tetragonal Mn$_3$GeC (#140), nitrogen-on-carbon substitution (N$_{\mathrm{C}}$), 1 in every 8 substituted / DFT-HSE06 (remark: doubtful: the result may owe much to the strain of another method's geometry) / density of states N(E) averaged over approximately E$_F$ ± 0.4 eV: 0.300 states/eV per atom / spin polarization near E$_F$: -4.59 % / net spin magnetization integrated over the cell: 63.1 μ_B / largest single-site spin moment (m$_{max}$): 3.224 μ_B
orthorhombic Sr$_2$Zn$_3$O$_5$ (010) (#71), film 6.3 angstroms in thickness / DFT-HSE06 / electron affinity: 2.59 eV
Fe7GaAl4 (P-3m1), (10-10) surface, 10.5 Å film / DFT-HSE06 / computed E$_{gap}$: 0.00 eV
Ti3TaIn2C2 (P3m1) / DFT-PBEsol / bulk modulus: 152 GPa
2H-Si (10-11), H-terminated 7.3 Å slab / DFT-PBEsol / excess energy per unit surface area vs. the bulk and free H$_2$ molecules: 0.319 J/m²
orthorhombic MgPd$_2$As (001) (#62), film 8.4 angstroms in thickness / HSEsol (remark: doubtful: it includes the strain energy of another functional's geometry) / surface energy γ: 1.15 J/m²
trigonal Na$_9$TaV$_2$Te$_{12}$ (#156) / DFT-r2SCAN / hole eff. mass (directional harmonic avg.): 0.412 mₑ
tetragonal CoPtPdNi (100) (#119), film 3.8 angstroms in thickness / vdW-DF-cx (remark: doubtful: it includes the strain energy of another functional's geometry) / surface energy γ: 2.52 J/m²
TaRh$_2$, (001)-cut slab, about 12 Å thick, with nickel in place of the outermost rhodium / DFT-HSE06 / WF: 3.81 eV
orthorhombic La$_4$P$_4$SeS$_3$ (#31) / DFT-PBEsol / formation energy per atom: -1.67 eV/atom
tetragonal Ta$_2$MnRu (110) (#123), film 8.7 angstroms in thickness / LDA (VWN) / magnetic moment: 0.00 Bohr magnetons per atom
rhombohedral CoPt$_2$Pd (11-20) (#166), film 4.1 angstroms in thickness / DFT-r2SCAN / density of states N(E) averaged over approximately E$_F$ ± 0.2 eV: 0.999 states/eV per atom / spin polarization near E$_F$: -64.45 % / largest single-site spin moment (m$_{max}$): 2.255 μ_B
hexagonal HfPdSi (10-10) (#189), film 7.6 angstroms in thickness / DFT-r2SCAN / avg. NN distance r$_{NN}$: 2.556 Å / geometric slab thickness excluding atomic radii: 5.886 Å / shortest interatomic contact: 2.435 Å
tetragonal Rh$_3$Ni$_2$ (#139), neutral nickel antisite on the rhodium site (Ni$_{\mathrm{Rh}}$) (next to 8 Ni and 4 Rh), 25-atom supercell / HSE12 (remark: doubtful: the cells may be in different spin or electronic states, so their differences needn't come from the stated change) / density of states N(E) averaged over approximately E$_F$ ± 0.4 eV: 0.428 states/eV per atom
monoclinic In$_3$GaSe$_3$S (#6), isolated sheet, thickness of 2 layers / DFT (LDA) / computed minimum direct band gap: 1.046 eV
tetragonal In$_4$PAsSb$_2$ (#115), neutral phosphorus vacancy (V$_{\mathrm{P}}$), relative to the pure elements, supercell of 32 atoms / PBEsol+D3(BJ) (remark: doubtful: it includes the strain energy of another functional's geometry) / E$_f$: 2.32 eV
CaCo4Sn6 (I-42m) / PET-OMat-S (machine-learned potential) / bulk modulus: 96 GPa
tetragonal Ti$_8$N$_4$O (#115), neutral nitrogen vacancy (V$_{\mathrm{N}}$) (site 1 of 3), relative to the pure elements, supercell of 26 atoms / DFT-PBEsol / E$_f$: 3.80 eV
tetragonal TaCu$_2$Zn$_3$ (110) (#123), film 4.0 angstroms in thickness / HSEsol+SOC (remark: doubtful: it includes the strain energy of another functional's geometry) / surface energy γ: 1.72 J/m²
orthorhombic Ga$_{12}$Sn$_3$Sb$_6$TeS$_2$ (#42) / DFT-r2SCAN / transverse acoustic velocity v$_T$ in polycrystalline form: 2.389 km/s / Θ$_D$ (elastic): 260.5 K
hexagonal MgV$_4$AlC$_2$ (#187), neutral aluminum vacancy (Vac$_{\mathrm{Al}}$), relative to the pure elements, supercell of 32 atoms / SevenNet-0 (machine-learned potential) / E$_f$: 2.14 eV
Cd3HgS3Se (Cm), (010) surface, 8.4 Å film / HSEsol / computed E$_{gap}$: 2.30 eV
TaFePd14 (P4/mmm), neutral Fe-on-Pd antisite (site 4 of 5), 32-atom cell / DFT-PBEsol / density of states N(E) averaged over approximately E$_F$ ± 0.4 eV: 0.962 states/eV per atom / spin polarization near E$_F$: -13.52 % / net spin magnetization integrated over the cell: 11.73 μ_B / largest single-site spin moment (m$_{max}$): 3.251 μ_B
orthorhombic WMoS$_4$ (#35) / HSE06+D3(BJ) / computed E$_{gap}$: 1.50 eV [measured: WMoS4 (alloy, P63/mmc): band gap 1.4 eV (photoluminescence at ambient conditions)]